{"formula": "Ba2Sr3NiCu4", "sg": "Cmcm, No. 63", "xc": "r2SCAN", "calculated bandgap [eV]": 0.00}
{"formula": "ordered Sn0.125Ge0.875", "sg": "P-43m, No. 215", "xc": "HSE06", "calculated bandgap [eV]": 0.13, "lab value": "Sn0.125Ge0.875 (alloy, Fd-3m): band gap = 0.44 eV (film, 295 K, micro-photoluminescence peak of the direct band-edge emission)"}